Calculated properties

[PET-OMat-S (machine-learned potential)] Ir₅Si (Cmmm, orthorhombic), constrained to the Co₅Si lattice (remark: without LO-TO splitting): highest-frequency Γ mode without LO–TO splitting = 471 cm-1
[GGA-PBEsol] HfIrPtNi (Pmmm): bulk elastic modulus = 252 GPa
[GGA-PBEsol] Li2SnSTe2 (P3m1): density of states within about 0.2 eV of the Fermi energy = 0.497 states/eV per atom, Voigt–Reuss–Hill shear modulus = 11.40 GPa, E_VRH = 30.65 GPa, elastic tensor component C11 = 44.41 GPa, elastic tensor component C12 = 28.98 GPa, elastic tensor component C13 = 25.30 GPa
[N12] Ca2ScNbO6 (Fm-3m): CBM effective mass = 0.60 m0
[MEAM (force field)] Mn₃FeNi₂ (P4/mmm, tetragonal) (remark: doubtful: it relaxed to a cell whose proportions differ from the given one's by over 8%): elastic tensor component C11 = 118.4 GPa, elastic tensor component C12 = 194.8 GPa, elastic tensor component C13 = 141.3 GPa, elastic tensor component C33 = 193.5 GPa, elastic tensor component C44 = 94.89 GPa
[PBEsol+SOC] BaVNiP₂ (I4̄m2, tetragonal): density of states within about 0.2 eV of the Fermi energy = 0.434 states/eV per atom, largest local magnetic moment (spin contribution) = 0.980 Bohr magnetons, max. abs. orbital moment on a single atom = 0.006 Bohr magnetons
[r2SCAN+SOC] Nb₂V₃Al (R3̄m, rhombohedral), under biaxial strain of -2.4% in the (112̄0) plane: atomic volume = 14.9 Å^3/atom
[r²SCAN] Ti2C (R-3m): density of states within about 0.2 eV of the Fermi energy = 0.666 states/eV per atom, mean carrier speed at the Fermi energy = 2.982 10⁵ m/s, isotropically averaged Drude plasma energy = 3.749 eV, Drude ħω_p (ab-plane component) = 4.081 eV, intraband plasma frequency ωp (E ∥ c) = 2.975 eV, (ρλ)_avg over directions = 12.15 10⁻¹⁶ Ω m²
[HSE] stannite Cu2ZnSiTe4 (I-42m): calculated band gap = 1.12 eV [experiment: band gap = 1.47 eV (tetragonal)]
[DFT-LDA] CaAg₂P (Cm, monoclinic): E_f = -0.35 eV per atom
[WC] Y₂ZrAl₆ (P6/mmm, hexagonal): density of states within about 0.2 eV of the Fermi energy = 0.331 states/eV per atom
[r2SCAN+D4] RbKNa₂SeS (Imm2, orthorhombic) (remark: doubtful): mh* (harmonic average over directions) = 1.417 m0
[PET-OMat-S (machine-learned potential)] In5Ga2P5As2 (R3m), at 3 GPa: atomic volume = 24.5 Å^3/atom
[MS1] Ca₅Mg (P4/mmm, tetragonal) (remark: doubtful: it includes the strain energy of another functional's geometry): E_f = -0.01 eV per atom
[MACE-MPA-0 (machine-learned potential)] TaRhNiCu (I-4m2): Voigt–Reuss–Hill shear modulus = 94.23 GPa, E_VRH = 248.3 GPa, elastic tensor component C11 = 297.0 GPa, elastic tensor component C12 = 192.8 GPa, elastic tensor component C13 = 184.3 GPa, elastic tensor component C33 = 326.1 GPa
[DFT-LDA] Sn₂Cd₂SSe₃ (R3m, rhombohedral), constrained to the Sn₂Ge₂SSe₃ lattice: density of states within about 0.2 eV of the Fermi energy = 0.057 states/eV per atom
[GLLB-SC] rock-salt BaTe, under biaxial strain of -0.75% in the (001) plane: calculated band gap = 3.23 eV
[GGA-PBEsol] EuIr₂Ge₂ (I4/mmm, tetragonal), constrained to the CaIr₂Ge₂ lattice (remark: without LO-TO splitting): highest-frequency Γ mode without LO–TO splitting = 285 cm-1
[HSE03] GeSn6C (P3m1), -1.2% biaxial strain in the (0001) plane: atomic volume = 28.1 Å^3/atom
[r²SCAN] L12 PtNi₃ (Pm3̄m, cubic), under biaxial strain of +1.5% in the (001) plane, other dimensions fixed (remark: without LO-TO splitting): highest-frequency Γ mode without LO–TO splitting = 236 cm-1
[HSE] TiGeSi (Imm2, orthorhombic): E_f = -0.30 eV per atom
[PET-MAD-S 1.6 (machine-learned potential)] AgYSn₂ (P4/mmm, tetragonal): E_f = -0.47 eV per atom
[DFT-LDA] CsCl-type NiAl, -2% axial strain in the [110] direction: atomic volume = 11.3 Å^3/atom [experiment: unstrained NiAl (Pm-3m): volume = 11.96 Å³/atom (diffraction)]
[HSEsol] chalcopyrite CuInS₂ (I4̄2d, tetragonal), under biaxial strain of +3% in the (001) plane, other dimensions fixed: calculated smallest valence-to-conduction band gap at the same k-point = 0.942 eV [experiment: unstrained CuInS2 (chalcopyrite, I-42d): band gap = 1.53 eV (single crystal, 300 K, spectroscopic ellipsometry)]
[r2SCAN+SOC] CuNb₂Sb₃ (P4̄m2, tetragonal), +1.5% axial strain in the [001] direction: atomic volume = 20.0 Å^3/atom
[GFN1-xTB (tight binding)] Zr₃SSe₅ (P3m1, trigonal), 2 GPa (remark: doubtful: it relaxed to a cell whose proportions differ from the given one's by over 8%): atomic volume = 22.9 Å^3/atom
[HSE] RuCuAl₂ (Fm3̄m, cubic): elastic tensor component C44 = 112.3 GPa, polycrystalline Poisson's ratio ν (Hill average) = 0.353
[GGA-PBEsol] Zn2SnPbSb4 (I-4), at 3 GPa: density of states within about 0.2 eV of the Fermi energy = 0.082 states/eV per atom
[GGA-PBEsol] Cu₂Ag₃ (Immm, orthorhombic): density of states within about 0.2 eV of the Fermi energy = 0.262 states/eV per atom, Voigt–Reuss–Hill shear modulus = 33.65 GPa, E_VRH = 93.12 GPa, polycrystalline Poisson's ratio ν (Hill average) = 0.384, polycrystalline longitudinal sound velocity = 4.170 km s⁻¹, vt (polycrystal) = 1.812 km s⁻¹
[r²SCAN] Nb₂C (P3̄m1, trigonal), -3.6% axial strain in the [0001] direction: a-axis length = 3.159 Å, c-axis lattice parameter = 4.803 Å, theoretical density = 7.912 g/cc, mean NN distance = 2.190 Å, minimum distance from C to its nearest neighbors = 2.190 Å, distance from C to its farthest first-shell neighbor = 2.190 Å [experiment: unstrained Nb2C (Mo2C type, P-3m1): density = 7.85 g/cm³ (x-ray); unstrained Nb2C (Mo2C type, pseudohexagonal, P-3m1): a = 3.128, c = 4.974 Å]
[HSE] MgAl₂TiO₆ (R3, rhombohedral), -3.6% axial strain in the [0001] direction: calculated band gap = 5.14 eV
[r²SCAN] Mg₂Bi₂O₇ (C2/m, monoclinic), constrained to the Mg₂V₂O₇ lattice (remark: doubtful): mean high-frequency relative permittivity = 4.741, long-wavelength refractive index n∞ averaged over polarisation directions = 2.177